First-principles data

We ran PET-OMAD-S (machine-learned potential) on Ni2Mg2Si3 (space group C2/m) (+1% uniaxial strain along [100]) and found that its volume is 14 Å³ per atom. When Si13C (space group Imm2) (at 5 GPa) is calculated with r2SCAN, the volume is 18 Å³ per atom. Measurements on SiS2 (I-42d) find a volume of 21.34 Å³/atom (diffraction). We ran rVV10 on SiS2 (space group P6_322) and found that its volume is 29 Å³ per atom. We ran PBEsol on Fe2AgSbTe4 (space group Aem2) (remark: not the ground state) and found that its volume is 29 Å³ per atom.